DFT results

compound  symmetry  case  method  remark  result  measured
Hf₂Nb₂C₃N  Pmmm, no. 47  -  r2SCAN meta-GGA  -  cell volume per atom 11.7 Å3/atom  -
NaBa₄CuC₂O₁₀  I4̄2m, no. 121  at p = 12 GPa  r²SCAN+D3(BJ)+SOC  -  calculated smallest valence-to-conduction band gap at the same k-point 2.264 eV  -
MgSc₂Al  Fm3̄m, no. 225  -  HSE06 hybrid DFT  -  DOS within ~0.2 eV of EF 0.420 states/eV per atom; average vF 5.145 10⁵ m/s  -
MgAgPdZn  F-43m  -  MACE-MPA-0 (machine-learned potential)  without LO-TO splitting  highest-frequency Γ mode without LO–TO splitting 232 cm-1  -
Pt₅Pd  Cmmm, no. 65  -  DFT-LDA  -  calculated Eg 0.00 eV  -
As2SSe2  C2/m  -  HSE06+D3(BJ)  -  formation energy -0.14 eV/atom  -
InGa₄AlNAs₅  Cm, no. 8  -  rev-vdW-DF2  doubtful: it includes the strain energy of another functional's geometry  formation energy -0.26 eV/atom  -
B1 CdSe  -  (110) plane strained biaxially by +1.2%  AM05  -  cell volume per atom 22.8 Å3/atom  unstrained CdSe (P63mc): volume = 28.05 Å³/atom (diffraction)
Ta₄NbW  C2/m, no. 12  -  HSE06 hybrid DFT  -  cell volume per atom 17.7 Å3/atom  -
InGa₃P₂As₂  P3m1, no. 156  at p = 4 GPa  GFN1-xTB (tight binding)  -  wavenumber of the lowest-lying optical phonon at the Brillouin zone centre (negative if imaginary) 25.79 cm-1  -
InAl₄Sb₅  I4̄, no. 82  -  r²SCAN+D3(BJ)  doubtful: it includes the strain energy of another functional's geometry  formation energy -0.23 eV/atom  -
SrZrNi₂  P4/mmm, no. 123  -  r2SCAN meta-GGA  -  cell volume per atom 19.7 Å3/atom  -
Bi₂OSe₂  C2/m, no. 12  -  rVV10  -  cell volume per atom 26.3 Å3/atom  -
InGaY₄N₆  Cm, no. 8  -  PET-OMat-S (machine-learned potential)  -  polycrystalline shear modulus in the Voigt-Reuss-Hill approximation 46.18 GPa; modulus of elasticity (Hill average) 122.9 GPa; Voigt-Reuss-Hill Poisson ratio ν_VRH 0.331; polycrystalline P-wave velocity 5.843 km s⁻¹; polycrystalline transverse sound velocity 2.936 km s⁻¹; Debye characteristic temperature from elastic data 388.1 K  -
Ba₃Pt₃AlZn₂In₃  Cm, no. 8  -  DFT (PBEsol)  doubtful  mixing enthalpy with respect to R3m BaPtZnIn and R3m BaPtAlIn -4.946 meV/atom  -
WTa₂VC₃  R3m, no. 160  -  SevenNet-0 (machine-learned potential)  -  bulk elastic modulus 217 GPa  -
SnSi5  Imm2  -  AK13  -  mh* (harmonic average over directions) 0.244 m_0  -
Ag₂HOCl  P4mm, no. 99  -  rVV10  without LO-TO splitting  highest-frequency Γ mode without LO–TO splitting 3572 cm-1  -
YZrC₂  P4/mmm, no. 123  -  MACE-MPA-0 (machine-learned potential)  -  elastic stiffness coefficient c44 109.5 GPa; Voigt-Reuss-Hill Poisson ratio ν_VRH 0.234; polycrystalline P-wave velocity 7.282 km s⁻¹; polycrystalline transverse sound velocity 4.290 km s⁻¹; Debye characteristic temperature from elastic data 577.2 K  -
YRhNiB₂C  I4̄m2, no. 119  -  DFT (PBEsol)  -  DOS within ~0.2 eV of EF 0.209 states/eV per atom; polycrystalline shear modulus in the Voigt-Reuss-Hill approximation 82.94 GPa; modulus of elasticity (Hill average) 220.4 GPa; elastic stiffness coefficient c11 318.2 GPa; elastic stiffness coefficient c12 161.9 GPa; elastic stiffness coefficient c13 155.8 GPa  -
hcp Ni  -  -  DFT (PBEsol)  -  wavenumber of the lowest-lying optical phonon at the Brillouin zone centre (negative if imaginary) 143.0 cm-1  -
PdAu₅  Cmmm, no. 65  -  r²SCAN+rVV10  -  formation energy -0.07 eV/atom  -
SnGe₄  Imma, no. 74  (100) plane strained biaxially by +1.2%  PET-OMat-S (machine-learned potential)  -  strain energy Es 2.402 meV/atom; direction-averaged in-plane stress σip (positive for tension) 1.249 GPa  -
Ti₂NiB₂  P4/mbm, no. 127  -  DFT (PBEsol)  -  elastic stiffness coefficient c33 352.1 GPa; elastic stiffness coefficient c44 216.4 GPa; Voigt-Reuss-Hill Poisson ratio ν_VRH 0.218; polycrystalline P-wave velocity 8.790 km s⁻¹; polycrystalline transverse sound velocity 5.277 km s⁻¹; Debye characteristic temperature from elastic data 802.1 K  -
SrCa2Si  P4/mmm  -  DFT-LDA  -  cell volume per atom 31.3 Å3/atom  -
HfSn₂S₄Se₂  Cm, no. 8  (001) plane strained biaxially by +2.4%  rVV10  without LO-TO splitting  highest-frequency Γ mode without LO–TO splitting 293 cm-1  -
KMgCuS2  P2/c  +1.5% shear strain between [001] and [010]  HSE06+BSE  -  n at 589 nm including e–h interaction 2.268  -
InGaS2  R3m  -1% uniaxial strain along [0001]  HSE12  -  calculated Eg 2.25 eV  -
Ba₂CdH₆  P3̄m1, no. 164  -  r2SCAN meta-GGA  -  formation energy -0.42 eV/atom  -
SrFe₂Sb₂  P3̄m1, no. 164  -  r2SCAN meta-GGA  -  magnetization M 1.23 μB per atom  -
SrMgCo₂Si₂  P3̄m1, no. 164  -  HSE06 hybrid DFT  -  DOS within ~0.2 eV of EF 0.352 states/eV per atom; spin polarization ratio near the Fermi energy 1.72 %; largest single-site spin moment (m_max) 1.895 Bohr magnetons  -
Zn₄Se₃Te  I4̄2m, no. 121  -  DFT (PBEsol)  -  bulk elastic modulus 61 GPa  -